DFT results

CsCoS2 (space group R3m)
functional: HSE06
volume: 21 A^3/atom

tetragonal CoMn7 (space group I4/mmm)
functional: PBEsol
magnetic moment per atom: 0.0 μB/atom

CuNi2AuIn2 (space group Cmmm)
functional: r2SCAN
computed band gap Eg: 0.0 eV

monoclinic Co2Lu4Sn5 (space group C2/m)
functional: r2SCAN
crystallographic density Dx: 9.650 g cm⁻³
⟨dNN⟩: 2.711 Å
length of lattice vector a: 13.56 Å
unit cell dimension b: 4.308 Å
length of lattice vector c: 10.43 Å
conventional unit cell angle β: 127.1 degrees

hexagonal CuNiSn (space group P-62m), constrained to the PdNiSn lattice
functional: r2SCAN
⟨dNN⟩: 2.576 Å
mean distance between the copper site and the 13 closest atoms: 2.880 Å

hexagonal CaSSeZn (space group P63mc)
functional: r2SCAN
E_f: -1.4 eV/atom

rhombohedral Al2BaHfO6 (space group R32)
functional: PBEsol
volume: 11 A^3/atom

cubic FRb3S (space group Pm-3m)
functional: MS2
E_f: -1.7 eV/atom

trigonal Re2S5Te3W2 (space group P3m1), +1% (0001) biaxial strain
functional: WC
computed band gap Eg: 0.0 eV

orthorhombic BTO, +5.4% [001]/[010] shear strain
functional: TASK
computed band gap Eg: 2.8 eV
lab value: BaTiO3 (P4mm): band gap = 3.1 eV (undoped, approximate)

rhombohedral AgI6MnSnTl (space group R3)
functional: DSH
magnetic moment per atom: 0.5 μB/atom

monoclinic Hf2Mn (space group C2/m)
functional: PBEsol
E_f: 0.0 eV/atom

orthorhombic AsIrO8Tl2 (space group Cmmm)
functional: PBEsol
volume: 12 A^3/atom

hexagonal CuO2Tl (space group P63/mmc)
functional: PBEsol
volume: 15 A^3/atom

monoclinic CaCoS6Sr2 (space group P21/c), NSP calculation
functional: r2SCAN
length of lattice vector a: 5.779 Å
unit cell dimension b: 7.109 Å
length of lattice vector c: 11.98 Å
crystallographic density Dx: 3.542 g cm⁻³
⟨dNN⟩: 2.474 Å

trigonal BrO6SrTl (space group P312), constrained to the SrTlO6I lattice
functional: r2SCAN
bulk modulus B: 67 GPa

tetragonal AgAu2Sb (space group P4/mmm)
functional: MVS
remark: doubtful
mean magnitude of the group velocity on the Fermi surface: 8.322 10⁵ m/s

hexagonal B2Ir3U (space group P6/mmm), +1% strain applied along the [0001] axis
functional: r2SCAN
volume: 14 A^3/atom
lab value: unstrained B2Ir3U (P6/mmm): volume = 13.24 Å³/atom (diffraction)

trigonal Cu2Pt (space group P-3m1)
functional: BLYP
average DOS within approximately ±0.2 eV of the Fermi level: 0.382 states/eV per atom
mean magnitude of the group velocity on the Fermi surface: 7.972 10⁵ m/s

trigonal ReSTe3Ti (space group P3m1)
functional: optB86b-vdW
average DOS within approximately ±0.2 eV of the Fermi level: 0.671 states/eV per atom

CaWS4 (space group I41/a)
functional: PBEsol
volume: 23 A^3/atom

Sn3Se2Te (space group P-3m1), started as P3m1
functional: SOGGA
remark: doubtful: it includes the strain energy of another functional's geometry
E_f: -0.4 eV/atom

orthorhombic Fe2NbP2Zr (space group Pmn21), +3% [001]/[010] shear strain
functional: PBEsol+DMFT
computed band gap Eg: 0.0 eV

AlRuO3 (space group Pm-3m)
functional: PBEsol
remark: doubtful: two programs disagree under PBEsol
extinction coefficient κ (λ = 193 nm): 1.987

cubic BiHgNaSr (space group F-43m), -1.5% (001) biaxial strain
functional: PET-MAD-S 1.6 (machine-learned potential)
strain-induced change in total energy: 2.482 meV atom⁻¹
⟨σ∥⟩ (tension positive): -0.849 GPa

monoclinic SrTe4Y2 (space group P2/m)
functional: LDA
average electron effective mass: 0.36 m₀

NbRhNi2 (space group P4/mmm)
functional: r2SCAN
average DOS within approximately ±0.2 eV of the Fermi level: 0.427 states/eV per atom
mean magnitude of the group velocity on the Fermi surface: 2.550 10⁵ m/s
polycrystalline shear modulus in the Voigt-Reuss-Hill approximation: 117.0 GPa
modulus of elasticity (Hill average): 302.3 GPa
single-crystal elastic constant C11: 365.7 GPa
single-crystal elastic constant C12: 201.1 GPa

rhombohedral Al3Nb2Zn (space group R-3m)
functional: PBEsol+DMFT
largest lasting magnetic moment of any d shell in the paramagnetic regime: 0.055 μB
largest instantaneous d-electron local moment: 1.744 μB
m*/m_band: 1.097

orthorhombic AuNiSn8 (space group C222)
functional: r2SCAN
E_f: 0.0 eV/atom

rhombohedral tristrontium dibismuthide (space group R-3c)
functional: HSEsol
volume: 45 A^3/atom

tetragonal In6Pd (space group P4/mmm)
functional: LDA+SOC
average DOS within approximately ±0.2 eV of the Fermi level: 0.466 states/eV per atom

cubic PPdRu (space group F-43m)
functional: PBEsol
average DOS within approximately ±0.2 eV of the Fermi level: 0.387 states/eV per atom
mean magnitude of the group velocity on the Fermi surface: 7.285 10⁵ m/s
polycrystalline shear modulus in the Voigt-Reuss-Hill approximation: 92.10 GPa
modulus of elasticity (Hill average): 244.5 GPa
single-crystal elastic constant C11: 464.9 GPa
single-crystal elastic constant C12: 121.8 GPa